Simulation summary

ScTiCu2 (space group P4/mmm) was studied in DFT-PBEsol, where its N(E) within ~0.2 eV of E_F equals 1.104 states/eV per atom, its mean carrier speed at the Fermi energy equals 2.385 10⁵ m/s, its spin polarization near the Fermi level equals 23.32 % and its largest atomic spin magnetic moment equals 0.369 μ_B.
Within DFT-r2SCAN, InSbTe4 (space group Cmmm) is found to have a volume per atom of 35.8 Å³/atom.
Within DFT-PBEsol, ScCu2GaO4 (space group P-3m1) (biaxially strained by +1.5% in the (0001) plane) is found to have a volume per atom of 12.1 Å³/atom.
Within GW (G0W0@PBE), Cd2SSe (space group P-4m2) is found to have a theoretical smallest direct gap of 1.439 eV.
Within DFT (LDA), PtCd2Zn (space group P4/mmm) (+2% uniaxial strain along [001]) is found to have a volume per atom of 16.7 Å³/atom.
InNaO (space group P4/mmm) (+2% equibiaxial strain in (001), other strain components zero) was studied in PET-OMAD-S (machine-learned potential), where its total energy per atom referenced to zero strain equals 3.971 meV per atom and its mean in-plane stress (negative in compression) equals 1.789 GPa.
AgScO2 (space group I41/amd) was studied in GW (G0W0@PBEsol), where its theoretical E_g equals 1.14 eV. Measurements on AgScO2 (R-3m) find an optical gap of 3.8 eV (powder, diffuse reflectance).
InGaS2 (space group P-6m2) (biaxially strained by +4.5% in the (0001) plane) was studied in optB88-vdW (remark: without LO-TO splitting), where its highest Γ-point phonon frequency equals 277 cm^-1.
A 2D sheet of GeInSbTe4 was studied in DFT-r2SCAN, where its theoretical E_g equals 0.29 eV.
Within r2SCAN+D3(BJ), Cu2CdSnO4 (space group I4mm) (at 10 GPa) is found to have a volume per atom of 11.3 Å³/atom.
TiSnS4 (space group Imma) (biaxially strained by -3% in the (001) plane) was studied in DFT-PBE, where its total energy per atom referenced to zero strain equals 10.69 meV per atom and its mean in-plane stress (negative in compression) equals -2.553 GPa.
TaCuAl2 (space group I-4m2) was studied in DFT-PBEsol, where its volume per atom equals 14.8 Å³/atom.
Within PET-MAD-S 1.6 (machine-learned potential), In2Ga5AlN8 (space group P3m1) is found to have a volume per atom of 12.3 Å³/atom.
Within DFT (LDA), NiCuAl4 (space group P4/mmm) is found to have a N(E) within ~0.2 eV of E_F of 0.328 states/eV per atom.
Within Stillinger-Weber (force field), Cd2Zn2S3Se (space group P3m1) is found to have a compression modulus of 74 GPa.
Within DFT-PBE, α-quartz silicon dioxide (space group P3221) is found to have an energy relative to the P6322 phase of 4.49 meV per atom.
wurtzite indium(III) arsenide (space group P63mc) (biaxially strained by -3% in the (0001) plane) was studied in DFT (LDA) (remark: without LO-TO splitting), where its highest Γ-point phonon frequency equals 229 cm^-1. Experimentally, InAs (P63mc) has a highest zone-centre phonon of 217.2 cm⁻¹ (nanostructure, 78 K, Raman scattering).
hcp Al (space group P63/mmc) was studied in DFT-PBE, where its compression modulus equals 75 GPa. When Al (Fm-3m) is measured, the bulk modulus is 75 GPa (293 K).
Within DFT-PBE, MnCoFe3Ni3 (space group P-4m2) (on the lattice of MnCoPt3Ni3) is found to have a magnetic moment per atom of 1.93 μB/atom.
Within MACE-MPA-0 (machine-learned potential), Hf2ZrTiN4 (space group P2/m) (biaxially strained by -1% in the (100) plane) is found to have a volume per atom of 11.3 Å³/atom.
MnZnTiO4 (space group Imma) (-1.5% uniaxial strain along [001]) was studied in DFT (LDA), where its magnetic moment per atom equals 0.69 μB/atom.
Within DFT-PBEsol, RbInCu2O4 (space group Amm2) (on the lattice of KInCu2O4) is found to have an average distance from each atom to its closest neighbor of 1.967 Å and a mean Rb-site bond distance (CN = 7) of 2.563 Å.
Cd6TeS3Se2 (space group Cm) (biaxially strained by +1% in the (001) plane) was studied in DFT-r2SCAN, where its average electron effective mass equals 0.12 m_e.
In2GaAlO6 (space group R3) (biaxially strained by -0.75% in the (11-20) plane) was studied in DFT-PBEsol, where its volume per atom equals 10.5 Å³/atom.